Simulation summary

r2SCAN+rVV10 run on Bi2Se3 [P21/m], (100) surface, 21.7 Å film (remark: doubtful: it includes the strain energy of another functional's geometry) finished: specific surface energy = 0.22 J/m²
DFT-PBEsol run on WMo7Ta [Imm2] finished: near-Fermi-level density of states (DOS, window half-width ≈ 0.4 eV) = 0.526 states/eV per atom, alloy formation enthalpy from the I4/mmm parent compounds TaW8 and TaMo8 = -4.807 meV atom⁻¹
hybrid DFT (HSE06) run on Ga3AuBa2Ge4 [P-4m2], neutral Au antisite on the Ga site (5-fold site), 40-atom supercell, elemental reference states (remark: doubtful: it includes the strain energy of another functional's geometry) finished: energy of formation = -0.45 eV
revM11 run on ferroelectric lithium tantalate [R3c], substitutional vanadium on the Ta site, site fraction 1/14 finished: calculated maximum gap around the Fermi energy = 10.24 eV, calculated ε(lowest unoccupied) − ε(highest occupied) = 10.24 eV [lab value: undoped LiTaO3 (R3c): band gap = 4.71 eV (UV absorption edge)]
DFT-PBEsol run on Ni2CoMo, (001) slab, ~8 Å slab cut parallel to {0001} of the hexagonal parent structure, with Ir occupying the outermost Co sites finished: near-Fermi-level density of states (DOS, window half-width ≈ 0.2 eV) = 0.868 states/eV per atom
DFT-PBEsol run on TaBa2Li3N4 [C2/c] finished: calculated energy band gap = 2.44 eV
DFT-PBEsol run on LuGaO3 [R-3c] finished: CBM effective mass = 0.37 m_e
hybrid DFT (HSE06) run on CoV5 [Cmmm], neutral vacancy on the vanadium sublattice (next to 4 Co and 4 V), Co-rich limit, 36-atom supercell (remark: doubtful: it includes the strain energy of another functional's geometry) finished: energy of formation = 2.94 eV
DFT-PBEsol run on InAgMg2Ba [I4mm], substitutional Zn on the Ag site, Zn doping level: 20% finished: near-Fermi-level density of states (DOS, window half-width ≈ 0.4 eV) = 0.715 states/eV per atom
HSE12 run on BiLuO4 [C2/c], substitutional S on the O site (3-fold site), site fraction 1/16 finished: calculated maximum gap around the Fermi energy = 2.657 eV, calculated ε(lowest unoccupied) − ε(highest occupied) = 2.165 eV
hybrid DFT (HSE06) run on ordered Mg0.125Hg0.125Zn0.75S0.5Se0.5 [Fmm2] finished: CBM effective mass = 0.17 m_e
DFT-PBEsol run on ordered Cd0.75Hg0.25O(110) slab [Pmn21], 9.6-Å-thick slab finished: electron affinity χ = 5.47 eV
DFT (r2SCAN) run on Mg5NiO6 [C2/m], neutral H interstitial, 36-atom cell finished: maximum atomic displacement in the host lattice = 0.251 Å
hybrid DFT (HSE06) run on Sn5Pt2(10-11) slab [R-3m], 7.8-Å-thick slab (remark: doubtful: it includes the strain energy of another functional's geometry) finished: specific surface energy = 0.54 J/m²
DFT-PBEsol run on wolframite-type MgMoO4 [P2/c], Hf substituting for Mg, 1 in 4 finished: total spin magnetic moment of the cell = 1.999 μB, largest atomic spin magnetic moment = 0.445 μB
v2-sregTM run on Sn5Te6 [C2/m], (110) surface, 6.2 Å film finished: electron work function = 4.61 eV
optB88-vdW run on AgPd(11-20) slab [P-6m2], 4.2-Å-thick slab finished: near-Fermi-level density of states (DOS, window half-width ≈ 0.2 eV) = 0.850 states/eV per atom
r2SCAN+SOC run on Ga2PdPtZr2 [Amm2] finished: near-Fermi-level density of states (DOS, window half-width ≈ 0.4 eV) = 0.564 states/eV per atom
rev-vdW-DF2 run on In3GaSe4 [Pm], sheet, 1 layer (remark: doubtful) finished: harmonic mean of the directional hole effective masses = 6.308 m_e
rVV10 run on TiMo3S7Se [Pm], Te substituting for S (site 6 of 7), 1 in 28 finished: near-Fermi-level density of states (DOS, window half-width ≈ 0.4 eV) = 0.360 states/eV per atom
DFT (r2SCAN) run on ordered Hg0.2Zn0.8S0.8Se0.2 [R3m], substitutional Ga on the Hg site, site fraction 1/4 finished: cell parameter a = 3.891 Å, c = 48.64 Å, ΔV/V (per-atom volumes) = -0.496 %
DFT-PBEsol run on Sr3AuIn3Ge2 [P-62m], (10-10) surface, 6.5 Å film finished: near-Fermi-level density of states (DOS, window half-width ≈ 0.2 eV) = 1.070 states/eV per atom
HISS run on ordered Hf0.75Zr0.25S0.5Se1.5 [Pm], isolated sheet, layer number N = 1 (remark: doubtful) finished: CBM effective mass = 0.39 m_e
DFT-PBEsol run on AuFr5Br4 [I4/mmm] finished: lowest optical-branch frequency at the BZ center (negative for an imaginary mode) = 10.81 cm⁻¹
optB86b-vdW run on FeMnPtPd2Ni3 [Pm] (remark: doubtful: it includes the strain energy of another functional's geometry) finished: ΔEf = -0.01 eV per atom
DFT-PBEsol run on EuAgSeF [P4/nmm], (101) surface, 11.1 Å film finished: specific surface energy = 0.68 J/m²
DFT (LDA) run on IrSrSi(001) slab [P213], 6.4-Å-thick slab (remark: doubtful: it includes the strain energy of another functional's geometry) finished: specific surface energy = 1.52 J/m²
hybrid DFT (HSE06) run on GaZn7La2 [P-4m2], neutral vacancy on the Zn sublattice (site 3 of 5), 30-atom supercell finished: near-Fermi-level density of states (DOS, window half-width ≈ 0.4 eV) = 0.472 states/eV per atom
vdW-DF2 run on Co2MgP2 [I4/mmm], substitutional In on the Mg site, site fraction 1/5 finished: near-Fermi-level density of states (DOS, window half-width ≈ 0.4 eV) = 0.617 states/eV per atom
SG4 run on BiCa, (10-10) slab, about 13 Å thick, with barium in place of the outermost calcium (remark: doubtful) finished: electron work function = 1.22 eV
hybrid DFT (HSE06) run on AgPdS4 [P2/c] finished: calculated energy band gap = 0.00 eV
DFT-PBEsol run on IrCo7Ni2 [C2/m] finished: near-Fermi-level density of states (DOS, window half-width ≈ 0.2 eV) = 1.203 states/eV per atom, electron spin polarization in an energy window around EF = -56.48 %, Hill shear modulus = 118.0 GPa, VRH Young's modulus = 305.2 GPa, largest atomic spin magnetic moment = 1.773 μB, polycrystalline Poisson's ratio ν (Hill average) = 0.293